Computed values

PET-OMat-S (machine-learned potential) gives rubidium (Rb) in I4/mmm (remark: doubtful) a V/N of 90.2 A^3/atom. When Rb (Im-3m) is measured, the volume is 88.56 Å³/atom (90 K, diffraction).